1. Cu2 Ge2 Sr1 in I4/mmm, neutral copper vacancy, 25-atom host supercell, chemical potentials taken from the elemental phases: PBEsol formation energy 1.0 eV
2. Al1 As1 In2 P2 in P3m1, (11-20) facet, 4.2 Å thick film: HSE06@PBE computed smallest direct gap 2.688 eV
3. TiSe, (100) film, about 10 Å thick: PBEsol density of states within about 0.2 eV of the Fermi level 0.805 states/eV per atom
4. TiP-type ZrAs, neutral arsenic vacancy (site 1 of 2), 32-site supercell, μ_Zr at the Zr-rich limit: SevenNet-l3i5 (machine-learned potential) formation energy 0.6 eV
5. Br2 Cl3 Na5 in C2/m, (100) facet, 9.1 Å thick film: HSE06@PBE electron affinity 1.7 eV
6. Al1 As1 In2 Sb2 in Imm2, (010) facet, 13.2 Å thick film: LDA surface energy 0.5 J/m2
7. Co1 Ni2 Si6 in Immm, (110) facet, 9.3 Å thick film: PBEsol work function 5.0 eV
8. orthorhombic GeS in Pnma: PBE0@PBE computed smallest direct gap 2.691 eV [experiment: smallest direct gap 1.59 eV (single crystal, 295 K, photoreflectance)]
9. Mo1 Si6 W2 in C2/m, (100) facet, 5.9 Å thick film: PBE surface energy 2.4 J/m2
10. Al1 As2 In2 Sb1 in Imm2: PBE lattice constant a 4.352 Å, lattice constant b 4.385 Å, lattice constant c 18.54 Å, density 4.960 g/cm³, mean distance to the nearest neighbour 2.631 Å, shortest distance between two atoms 2.548 Å
11. Na2 O4 Se1 in Fddd, neutral native selenium interstitial, 28-atom host supercell, chemical potentials taken from the elemental phases: r²SCAN (remark: doubtful: it includes the strain energy of another functional's geometry) formation energy 2.5 eV
12. MgGeP2 in I-42d: r²SCAN formation energy -0.4 eV/atom
13. C2 N2 S2 Sr1 in C2/c: PBEsol static dielectric constant 7
14. H3 I1 Sr2 in P-3m1, sulfur at the iodine position, site fraction 1/4: PBE+D3 (remark: doubtful: it includes the strain energy of another functional's geometry) substitution energy 1.1 eV
15. Ge2 N4 Si1 in I-42d, indium at the germanium position, site fraction 1/8: PBEsol lattice constant a 6.823 Å, lattice constant c 6.644 Å, mean distance from the doped site to its 4 nearest neighbours 2.077 Å, change in volume per atom 3.240 %
16. Nb3TiO8 in Cmmm, (010) surface, 6.9 Å film: PBE mean distance to the nearest neighbour 1.942 Å, distance between the film's outermost nuclei 6.409 Å, shortest distance between two atoms 1.884 Å
17. Al1 Ti1 in P4/nmm, (100) facet, 5.6 Å thick film: r²SCAN density of states within about 0.2 eV of the Fermi level 0.709 states/eV per atom
18. Co1 Ge1 Ni1 Si1 in Pmm2, (110) facet, 6.7 Å thick film: r²SCAN+rVV10 (remark: doubtful: the cell's symmetry or starting geometry may have kept it from a lower structure) work function 4.8 eV
19. Li2RhGa in F-43m, (110) surface, 6.3 Å film: MACE-MPA-0 (machine-learned potential) surface energy 1.0 J/m2
20. C4 Nb1 Ta2 Ti1 in Cmmm: PET-MAD-S 1.6 (machine-learned potential) shear modulus (Hill average) 161.5 GPa, Young's modulus (Hill average) 398.5 GPa, Poisson's ratio (Hill average) 0.234
21. wurtzite InP in P63mc, (10-10) facet, 3.6 Å thick film: PBE mean distance to the nearest neighbour 2.513 Å, distance between the film's outermost nuclei 1.845 Å, shortest distance between two atoms 2.513 Å
22. Cd1 Mg6 O8 Zn1 in P4/mmm, neutral magnesium vacancy (site 1 of 3), 32-atom host supercell, chemical potentials taken from the elemental phases: PBEsol formation energy 6.7 eV
23. Ge1 N4 Si2 in P21/m, neutral germanium vacancy, 28 atoms per supercell: HSE06 (remark: doubtful: the moment doesn't fit the electron count, so bands are partly filled on this k-mesh) computed widest gap near the Fermi level 3.354 eV, computed gap between filled and empty levels 0.000 eV, net spin moment of the cell 3 μB, largest spin moment on one atom 0.794 μB
24. Ga1 Zr2 in I4/mcm, (101) facet, 10.5 Å thick film: PBE density of states within about 0.2 eV of the Fermi level 1.020 states/eV per atom